{"compound": "CoIr2", "space_group": "P-3m1", "method": "r²SCAN", "principal EFG component V_zz at the Co site [×10²¹ V/m²]": -1.82, "asymmetry parameter of the electric field gradient at Co": 0.00, "modulus of the cobalt nuclear quadrupole coupling e²Qq/h [MHz]": 18.5, "max. NQR freq. (Co) [MHz]": 3.97}
{"compound": "(Cl3)(AsF6)", "space_group": "P21/c", "method": "r2SCAN with spin–orbit coupling", "hole-band spin splitting [meV]": 0.00, "α (VB spin splitting) [eV Å]": 0.00, "conduction band spin-splitting energy [meV]": 0.00, "conduction-band spin-splitting constant α [eV Å]": 0.00}
{"compound": "hexagonal Ba₅Cr₃O₁₂F", "space_group": "P6₃, No. 173", "method": "r2SCAN+U", "mean net atomic charge of Ba from Bader analysis [e]": 1.65, "mean net atomic charge of Cr from Bader analysis [e]": 2.06, "mean net atomic charge of O from Bader analysis [e]": -1.13, "mean net atomic charge of F from Bader analysis [e]": -0.86}
{"compound": "triclinic C₂H₅N₁₁O₂", "space_group": "P1̄, No. 2", "method": "r2SCAN+rVV10 shifted to the HSE06 gap", "static refractive index n(0)": 1.72, "high-frequency dielectric constant": 2.95, "refractive index at 589 nm": 1.75, "optical anisotropy Δn in the long-wavelength limit": 0.317, "birefringence at 589 nm": 0.340, "Abbe value": 26}
{"compound": "monoclinic C₁₈H₁₅BrO₃", "space_group": "P2₁, No. 4", "method": "r2SCAN+rVV10", "energy separation between the two highest valence bands [eV]": 0.02}
{"compound": "D019 titanium trialuminide", "method": "r²SCAN", "remark": "metallic, and in good metals electrons carry most of the heat", "κ_e (Wiedemann–Franz, 300 K) [W/mK]": 32, "Pugh ratio (K/G)": 1.49, "speed of longitudinal sound waves [km s⁻¹]": 7.92, "transverse sound velocity [km s⁻¹]": 4.72, "mean sound velocity v_m [km s⁻¹]": 5.22, "θ_D [K]": 622, "minimum lattice thermal conductivity κ_min [W/mK]": 1.5, "measured": "TiAl3 (I4/mmm): Debye temperature = 681 K (single crystal, 295 K, from elastic constants, ultrasonic velocities)"}
{"compound": "triclinic C₁₁H₂₄BrNO₂", "space_group": "P1̄, No. 2", "method": "r2SCAN with spin–orbit coupling", "hole-band spin splitting [meV]": 0.00, "α (VB spin splitting) [eV Å]": 0.00, "conduction band spin-splitting energy [meV]": 0.00, "conduction-band spin-splitting constant α [eV Å]": 0.00}
{"compound": "La2TaIr4Ge3", "space_group": "P-4m2", "method": "r²SCAN", "Re(ε) at 633 nm": 8.6, "imaginary part of the relative permittivity at 633 nm": 14}
{"compound": "Ba2RhIr3Sb4", "space_group": "P-4m2", "method": "r²SCAN", "crystal density [g cm⁻³]": 10.3}
{"compound": "orthorhombic molybdenum platinum silicide MoPtSi", "space_group": "Pnma, No. 62", "method": "r²SCAN", "bulk modulus [GPa]": 248}
{"compound": "cubic Mg-Ta-Co-Ir compound MgTaCoIr", "space_group": "F4̄3m, No. 216", "method": "r²SCAN", "density of states at the Fermi level with spin-orbit coupling [per eV per atom]": 0.31, "atomization energy per atom with SOC [eV/atom]": 5.52}
{"compound": "triclinic C₂₂H₁₄O₃", "space_group": "P1̄, No. 2", "method": "r2SCAN+rVV10", "average Bader volume per C atom [Å^3]": 10.6, "average Bader volume per H atom [Å^3]": 6.4, "average Bader volume per O atom [Å^3]": 17.1}
{"compound": "monoclinic Hf-Pd-Au compound HfPd₂Au₄", "space_group": "C2/m, No. 12", "method": "r²SCAN", "imaginary part of the interband dielectric function at 3 eV": 15, "imaginary part of the interband dielectric function at 5 eV": 7.6}
{"compound": "orthorhombic Mn-Ni compound Mn₃Ni₅", "space_group": "Cmmm, No. 65", "method": "r²SCAN", "saturation magnetisation μ_0M_s [T]": 0.75, "electron spin polarisation at ε_F [%]": -52}
{"compound": "tetragonal Y-Ag-In compound Y₅Ag₄In", "space_group": "P4/mmm, No. 123", "method": "r²SCAN", "mean net atomic charge of Y from Bader analysis [e]": 1.57, "mean net atomic charge of Ag from Bader analysis [e]": -1.59, "mean net atomic charge of In from Bader analysis [e]": -1.47}
{"compound": "NaTaSeS", "space_group": "P63mc", "method": "r²SCAN", "distance to the convex hull [meV atom⁻¹]": 8, "energy of cohesion [eV/atom]": 4.85, "crystal density [g cm⁻³]": 6.92, "formation energy per atom including spin-orbit coupling [eV/atom]": -1.220}